Computed values

formula & space group & system & observed & functional & remark & result \\
\hline
rhombohedral GaS & R-3m & - & GaS (3-layer polytype, R-3m): band gap = 2.55 eV (film, room-temperature photoluminescence) & TPSSh & - & theoretical energy band gap 2.29 eV \\
ZrRuCoGa & F-43m & - & - & HSE06 & - & G_VRH 115.9 GPa; Young's modulus (Voigt–Reuss–Hill average) 291.7 GPa; elastic constant C11 346.5 GPa; elastic constant C12 128.8 GPa; elastic constant C44 120.8 GPa; Poisson's ratio νH in the Hill approximation 0.259 \\
TiTaGe & Pmmn & - & - & BEEF-vdW & doubtful: it includes the strain energy of another functional's geometry & formation energy per atom -0.38 eV atom⁻¹ \\
K3Zn2F7 & I4/mmm & +2.4% biaxial strain in the (100) plane, other dimensions held & - & r2SCAN & without LO-TO splitting & highest optical phonon frequency at Γ 418 cm^-1 \\
tetragonal OsCaO4 & I41/a & - & - & r2SCAN+rVV10 & - & hole eff. mass (directional harmonic avg.) 4.981 m₀; largest local magnetic moment (spin contribution) 0.807 μB \\
tetragonal AgPtIn2 & P4/mmm & - & - & r2SCAN & - & formation energy per atom -0.22 eV atom⁻¹ \\
trigonal Au2Pt3 & P-3m1 & - & - & HISS & - & volume per atom 16.0 A^3/atom \\
cubic Pb3SnRh2 & Pn-3m & - & - & PBEsol & doubtful & density of states N(E) averaged over approximately EF ± 0.4 eV 0.510 states/eV per atom; excess enthalpy over a mechanical mixture of Fm-3m RhSn2 and Fm-3m RhPb2 20.31 meV per atom \\
FrBiF6 & R-3 & - & - & PBEsol & - & elastic constant C33 22.44 GPa; elastic constant C44 2.85 GPa; Poisson's ratio νH in the Hill approximation 0.255; polycrystalline longitudinal sound velocity 1.692 km s⁻¹; shear sound speed (polycrystalline) 0.970 km s⁻¹; Debye temperature derived from elastic moduli 117.8 K \\
cubic Al4NbZr & F-43m & -0.5% equibiaxial strain in (001) & - & HSE06 & - & density of states N(E) averaged over approximately EF ± 0.2 eV 0.346 states/eV per atom; E_strain 0.802 meV per atom; mean biaxial stress (tension positive) -1.581 GPa \\
V2S5 & P21/m & +1% biaxial strain in the (001) plane, other dimensions held & - & r2SCAN+rVV10 & - & E_strain 1.582 meV per atom; mean biaxial stress (tension positive) 1.242 GPa \\
monoclinic BiSbSe2Te & P21/m & - & BiSbSe2Te (alloy, R-3m): highest zone-centre phonon = 186.6 cm⁻¹ (5 K, Raman) & r2SCAN+D3(BJ) & without LO-TO splitting & highest optical phonon frequency at Γ 188 cm^-1 \\
trigonal Ga3InP3Sb & P3m1 & - & - & PET-MAD-S 1.6 (machine-learned potential) & - & formation energy per atom -0.34 eV atom⁻¹ \\
tetragonal Cr2SrC2 & I4/mmm & +1% equibiaxial strain in (001) & - & r2SCAN & - & density of states N(E) averaged over approximately EF ± 0.2 eV 0.390 states/eV per atom; spin polarization P close to the Fermi level 19.54 %; largest local magnetic moment (spin contribution) 1.879 μB; E_strain 1.228 meV per atom; mean biaxial stress (tension positive) 1.804 GPa \\
tetragonal ordered Sn0.25Ge0.125Si0.625 & P-42m & ε_[110] = +3%, uniaxial & - & r2SCAN & - & avg. transverse strain εT -0.623 % \\
Ag2ZnGeTe4 & I-42m & - & - & rSCAN & - & density of states N(E) averaged over approximately EF ± 0.2 eV 0.063 states/eV per atom \\